Calculated properties

| Formula | Space group | Case | Functional | Remark | Result | observed |
|---|---|---|---|---|---|---|
| tetragonal La5TiSe4 | I4/m, No. 87 | - | PBEsol+DMFT | - | largest lasting moment of a d shell in the paramagnet 1.642 μB; largest instantaneous moment of a d shell 2.125 μB; mass enhancement of the quasiparticles 2.287 | - |
| Mg3TiRh4 | P4/mmm | - | r²SCAN-L | - | volume 15 Å³/atom | - |
| rhombohedral Y4HfZr3O14 | R-3m, No. 166 | under biaxial strain of +3% in the (0001) plane | PBE0@PBE | - | theoretical band gap 5.5 eV | - |
| orthorhombic KNa4Br5 | Immm, No. 71 | - | LAK | doubtful: it includes the strain energy of another functional's geometry | energy of formation -2.0 eV/atom | - |
| tetragonal MgBeSi2As4 | I-4, No. 82 | under biaxial strain of -1% in the (001) plane | LAK | - | hole mass (harmonic mean over directions) 0.304 m_e; energy relative to the unstrained cell 1.689 meV/atom; mean in-plane stress, positive in tension -1.242 GPa | - |
| triclinic Mg2ZnCdO4 | P-1, No. 2 | - | DFT (r2SCAN) | - | density 5.778 g/cm³; mean distance to the nearest neighbour 2.116 Å; lattice constant a 5.341 Å; lattice constant b 6.130 Å; lattice constant c 6.213 Å | - |
| PdS2 | Pnnm | +3.6% biaxial strain in the (100) plane | SevenNet-l3i5 (machine-learned potential) | - | volume 19 Å³/atom | unstrained PdS2 (Pbca): volume 18.99 Å³/atom (diffraction) |
| orthorhombic TaMoRuCo4Rh | Amm2, No. 38 | - | MS-PBEl | - | density of states within about 0.2 eV of the Fermi level 0.691 states/eV per atom | - |
| monoclinic Mg2GaSbN4 | Pm, No. 6 | - | hybrid DFT (HSE06) | - | density 4.775 g/cm³; mean distance to the nearest neighbour 1.983 Å | - |
| orthorhombic Zn2SnPbAs4 | Ama2, No. 40 | - | SevenNet-0 (machine-learned potential) | - | bulk modulus 49 GPa | - |
| BaSr4Y4 | I4/mmm | on the lattice of BaSr4Ca4 | DFT (PBEsol) | - | mean distance to the nearest neighbour 3.951 Å; mean distance from the Y site to its 12 nearest neighbours 4.039 Å | - |
| Ti3Ir | Fm-3m | - | r²SCAN+D3(BJ)-ATM | not the ground state | density of states within about 0.2 eV of the Fermi level 0.690 states/eV per atom; mean Fermi velocity 2.536 10⁵ m/s; spin polarisation near the Fermi level -31.03 %; largest spin moment on one atom 1.469 μB; energy relative to the Pm-3n structure -6.75 meV/atom | - |
| Cu2HgSnS2Se2 | P1 | at 1 GPa | DFT (PBEsol) | - | reflectance at 589 nm 33.34 %; refractive index at 589 nm 3.174; extinction coefficient at 589 nm 1.274; refractive index at 193 nm 1.980; extinction coefficient at 193 nm 1.861 | - |
| monoclinic CsKMgPb | P21/m, No. 11 | - | hybrid DFT (HSE06) | - | theoretical band gap 0.3 eV | - |
| HfTiMo2O10 | P-1 | +2.4% uniaxial strain along [001], other dimensions held | DFT (r2SCAN) | - | mean distance to the nearest neighbour 1.805 Å; shortest distance from Hf to its first shell of neighbours 2.045 Å; longest distance from Hf to its first shell of neighbours 2.127 Å | - |
| LaLiCu2Ni2 | P-3m1 | +1% biaxial strain in the (10-10) plane | PET-MAD-S 1.6 (machine-learned potential) | - | energy relative to the unstrained cell 0.867 meV/atom; mean in-plane stress, positive in tension 0.928 GPa | - |
| CAl4Cl6O | R3m | - | HSEsol | - | theoretical smallest direct gap 3.298 eV | - |
| tetragonal MgZn4S4Te | I-4m2, No. 119 | - | DFT (PBEsol) | - | mean electron mass 0.16 m_e | - |
| trigonal Rb2SnPbAsBi | P3m1, No. 156 | P3m1 ordering, 0% unlike pairs | hybrid DFT (HSE06) | - | volume 38 Å³/atom | - |
| tetragonal Lu5SbBi4 | I4/m, No. 87 | - | DFT (PBEsol) | - | energy of formation -0.8 eV/atom | - |
| trigonal TaNbVN3 | P3m1, No. 156 | under biaxial strain of +0.5% in the (0001) plane | WC | - | volume 10 Å³/atom | - |
| orthorhombic V2MoPb | Ama2, No. 40 | - | TASK | - | density of states within about 0.2 eV of the Fermi level 0.430 states/eV per atom | - |
| HfS3 | P21/m | -0.5% uniaxial strain along [010] | HSE06+D3 | - | theoretical band gap 1.9 eV | unstrained HfS3 (ZrSe3 type, P21/m): optical gap 1.95 eV (diffuse reflectance spectroscopy) |
| rhombohedral Sn3PtS7Te | R3m, No. 160 | - | MACE-MPA-0 (machine-learned potential) | - | energy of formation -0.3 eV/atom | - |
| Al5GaN5As | P1 | +2.4% biaxial strain in the (001) plane | r²SCAN+D3(BJ)-ATM | - | theoretical band gap 1.2 eV | - |
| cubic Nb7Ru | Im-3m, No. 229 | - | MACE-MPA-0 (machine-learned potential) | - | volume 17 Å³/atom | - |
| tetragonal Mg6GaAl | P4/mmm, No. 123 | - | DFT (r2SCAN) | - | theoretical band gap 0.0 eV | - |
| orthorhombic MnRh2WO8 | Cmmm, No. 65 | under biaxial strain of -3.6% in the (100) plane | OFR2 | - | density of states within about 0.4 eV of the Fermi level 0.364 states/eV per atom; spin polarisation near the Fermi level 6.94 %; largest spin moment on one atom 2.598 μB | - |
| baddeleyite-type titanium dioxide | P21/c, No. 14 | +2% uniaxial deformation along [010] | DFT (PBEsol) | - | hole mass (harmonic mean over directions) 0.975 m_e; energy relative to the unstrained cell 3.473 meV/atom; uniaxial stress, positive in tension 6.065 GPa | unstrained TiO2 (anatase, I41/amd): hole mass 0.8 m_e |
| monoclinic Ca2CoNi3 | C2/m, No. 12 | in the unit cell of Ca2CoPt3 | DFT (r2SCAN) | - | longitudinal speed of sound in a polycrystal 3.658 km/s; transverse speed of sound in a polycrystal 1.838 km/s; elastic Debye temperature 234.1 K | - |
| tetragonal Ca3GeO5 | I4/mcm, No. 140 | - | rigid-ion Morse (force field) | - | lowest optical phonon at the zone centre (negative if imaginary) -112.3 cm⁻¹ | - |
| cubic CdCoAl4O8 | F-43m, No. 216 | - | DFT (PBEsol) | - | volume 10 Å³/atom | - |